ilmenite CoO3Ti / revTPSS / volume per atom 10.2 Å3/atom [experiment: volume = 10.27 Å³/atom (diffraction)]